Simulation summary

crystal, space group, measured, method, formation energy from the elements [eV atom⁻¹]
ScCo2, Fd-3m, "formation enthalpy -97.5 kJ/mol (give or take 0.022, by direct synthesis calorimetry)", DFT (PBE), -0.35